* AuIn2Ir (space group Fm-3m, cubic): PET-MAD-S 1.6 (machine-learned potential) (remark: without LO-TO splitting) highest-frequency Γ mode without LO–TO splitting 155 1/cm
* Ge2Pt (space group Fm-3m, cubic): optB88-vdW V/N 19.4 Å3/atom [experiment: Ge2Pt (Pnnm): volume = 17.39 Å³/atom (diffraction)]
* BeCd3S4 (space group I-42m, tetragonal): r2SCAN meta-GGA formation enthalpy -0.90 eV atom⁻¹
* Au2In3Sb (space group R3m): rev-vdW-DF2 (remark: doubtful: it includes the strain energy of another functional's geometry) formation enthalpy -0.13 eV atom⁻¹